Calculated properties

Within SevenNet-0 (machine-learned potential), BaCrSb2 in I4/mmm (-2.25% uniaxial strain along [001]) is found to have an energy relative to the unstrained cell of 1.619 meV/atom and a uniaxial stress, positive in tension of -0.797 GPa.
Within PBEsol, wurtzite aluminum antimonide in P6₃mc is found to have a volume of 29.6 Å³ per atom. Experimentally, AlSb (F-43m) has a volume of 28.86 Å³/atom (diffraction).
ordered MnHg₀.₅Cd₀.₅ in Fm3̄m ([111] axis strained uniaxially by +2.4%) was studied in LDA, where its magnetic moment equals 0.00 μB per atom.
Within LDA, PbSn3O8 in Cmmm is found to have a calculated band gap of 0.00 eV.
MgZn₅O₆ in P3m1 (+1% (0001) biaxial strain) was studied in HSE06@PBE, where its calculated smallest direct gap equals 2.806 eV.
Mo2ZrVSe8 in P-3m1 was studied in r2SCAN+rVV10, where its density of states within about 0.4 eV of the Fermi level equals 0.495 states/eV per atom, its spin polarisation near the Fermi level equals 27.92 % and its largest spin moment on one atom equals 1.424 μB.
wurtzite ZnO in P63mc (+0.75% uniaxial strain along [11-20]) was studied in PBE+D3, where its volume equals 12.3 Å³ per atom. As measured, unstrained ZnO (P63mc) has a volume of 11.90 Å³/atom (293 K, diffraction).
ScAs (scandium arsenide) in Fm3̄m (at the lattice parameters of ScP) was studied in HSE06, where its calculated band gap equals 0.00 eV. When unstrained ScAs (Fm-3m) is measured, the band gap is 0 eV (metallic, no gap).
NbRuN2 in P-6 was studied in PBEsol, where its formation energy equals -0.48 eV per atom.
HfZrN2 in P-6m2 was studied in PBE, where its density of states within about 0.2 eV of the Fermi level equals 0.260 states/eV per atom.
21R-SiC in R3m (-3% uniaxial strain along [1-100]) was studied in GFN1-xTB (tight binding), where its calculated band gap equals 1.93 eV. As measured, unstrained SiC (21R, R3m) has a band gap of 2.86 eV (4.2 K, indirect, exciton gap (exciton binding energy not added)).
LaIr3Ge2 in P6/mmm was studied in r2SCAN+rVV10, where its density of states within about 0.2 eV of the Fermi level equals 0.304 states/eV per atom.
Within r2SCAN, a two-dimensional structure of ZrSnSe₄ is found to have a density of states within about 0.2 eV of the Fermi level of 0.147 states/eV per atom.
Within PBE, CuGaBiI in P6₃mc is found to have a density of 6.184 g/cm³, a mean distance to the nearest neighbour of 2.606 Å, a lattice constant a of 5.018 Å, a lattice constant c of 11.55 Å and a mean distance from the Cu site to its 4 nearest neighbours of 2.722 Å.
Within PBE+D3(BJ), ordered HfSe₁.₅Te₀.₅ in P3m1 (P3m1-ordered, unlike-pair fraction 25%) is found to have a density of states within about 0.4 eV of the Fermi level of 0.184 states/eV per atom.
Within r2SCAN, SnReS₂Se₂ in Cm (remark: doubtful: it includes the strain energy of another functional's geometry) is found to have a formation energy of -0.30 eV per atom.
Within PBEsol, LuScSi2S7 in C2 (at 8 GPa) is found to have a hole mass (harmonic mean over directions) of 0.483 m_e.
MnRuP₂ in P2₁/m (-3% (100) biaxial strain) was studied in PBEsol, where its lattice constant a equals 5.576 Å, its lattice constant b equals 2.865 Å, its lattice constant c equals 5.848 Å, its density equals 7.749 g/cm³, its mean distance to the nearest neighbour equals 2.271 Å and its shortest distance from Mn to its first shell of neighbours equals 2.247 Å.
4H-zinc sulfide was studied in PET-OMat-S (machine-learned potential), where its volume equals 20.2 Å³ per atom. Experimentally, it has a volume of 19.81 Å³/atom (4-layer polytype, diffraction).
β-Ge3N4 in P63/m (-1% biaxial strain in the (0001) plane) was studied in PBE, where its lattice constant a equals 8.075 Å, its lattice constant c equals 3.139 Å, its density equals 5.132 g/cm³, its mean distance to the nearest neighbour equals 1.851 Å, its shortest distance from Ge to its first shell of neighbours equals 1.846 Å and its longest distance from Ge to its first shell of neighbours equals 1.860 Å. When unstrained Ge3N4 (hexagonal) is measured, the density is 5.25 g/cm³ (powder, 298 K). When unstrained Ge3N4 (β, P63/m) is measured, a = 8.032, c = 3.078 Å.
Within PBE, ordered Ta₀.₂₅Nb₀.₇₅N in Pmm2 is found to have a volume of 11.0 Å³ per atom.
Within r2SCAN, PdNiGeSi in Pm ([100] axis strained uniaxially by -1%) is found to have a longest distance from Pd to its first shell of neighbours of 2.971 Å and a mean transverse strain of 0.378 %.
Within EAM (force field), W₂Mo in Fmmm ([010] axis strained uniaxially by -0.75%) is found to have a volume of 15.8 Å³ per atom.
A two-dimensional structure of AlNbAs₂Br₂ (strained +0.8% along both in-plane axes) was studied in PBEsol (remark: doubtful), where its ionization energy equals 5.51 eV.